Computed values

PBE+U predicts that ZnGd₂SrSe₅ (space group I4/mcm) has a magnetic moment per atom of 0.0 Bohr magnetons per atom. rev-vdW-DF2 predicts that 2H-WSe2 (space group P63/mmc) has an elastic stiffness coefficient c33 of 45.44 GPa, an elastic stiffness coefficient c44 of 15.91 GPa and a Voigt-Reuss-Hill Poisson ratio ν_VRH of 0.197. Experimentally, WSe2 (2H, P63/mmc) has a C33 of 52.1 GPa (few layers, 300 K, Raman spectroscopy with linear chain analysis) and a C44 of 18.6 GPa (few layers, 300 K, Raman spectroscopy with linear chain analysis).